[r2SCAN meta-GGA] NaV3O6(SO4)2 in R32, no. 155: r2SCAN high-frequency relative permittivity = 3.97
[DFT (PBE)] Cs3NaSe in Pm-3m, no. 221: net spin moment = 0.00 μ_B/atom
[r²SCAN+U] FeS2O6F2 in P1: cell volume per atom = 12.6 Å³ per atom
[r2SCAN meta-GGA] Eu2SiO4 (europium orthosilicate) in C2/m, no. 12: formation enthalpy = -3.21 eV/atom
[DFT (PBEsol)] Na2Co3Ni9Ge4As3 in P-6, no. 174: mass per unit volume = 7.73 g/cm³, electronic density of states at the Fermi level N(EF) = 0.66 per eV per atom
[r²SCAN+rVV10] Tl3CdSbO5 in P-1, no. 2: cell volume per atom = 18.1 Å³ per atom
[r²SCANh] Ba3HfSnS7 in P63, no. 173: net spin moment = 0.00 μ_B/atom
[r2SCAN meta-GGA] LaMnGa in P4/nmm: formation enthalpy = -0.47 eV/atom
[r2SCAN meta-GGA] PbTa2O6 (lead metatantalate) in Amm2, no. 38: cell volume per atom = 13.9 Å³ per atom
[DFT (PBE)] SbAsO3 in P21/c: cell volume per atom = 18.5 Å³ per atom [measured: volume 16.22 Å³/atom (diffraction)]
[r²SCAN+rVV10] Cr2ReO6 in P42/mnm: largest atomic magnetic moment = 2.37 μB, saturation magnetization = 0.89 T, FM stabilisation energy against the most favourable competing order = 3 meV per magnetic atom [measured: ordered moment 1.63 μB (for Cr, 2 K, neutron powder diffraction)]
[a learned potential, on a structure that the potential relaxed and DFT didn't] NiFeAsO5 in C2/c, no. 15: mean atomic volume of the structure optimised with a machine-learned potential and not with DFT = 11.52 Å³ per atom, MLIP formation energy (MLIP-relaxed structure, no DFT relaxation) = -1.531 eV/atom, MLP-predicted formation energy with respect to competing phases for a structure relaxed by the MLP only, without DFT = 26 meV per atom
[r2SCAN meta-GGA] LiGaSi2O6 in Cc: energy relative to the most stable decomposition products = 70 meV per atom
[r²SCAN+rVV10] BaSr2BN3 in P4/mmm, no. 123: net spin moment = 0.00 μ_B/atom
[DFT (PBE)] NaGd3N2F4 in C2/m, no. 12: formation enthalpy = -2.69 eV/atom
[r²SCANh] Li3Al3Se4S2 in Pna21, no. 33: computed minimum direct band gap = 4.66 eV, mass per unit volume = 3.03 g/cm³, energy relative to the most stable decomposition products = 5 meV per atom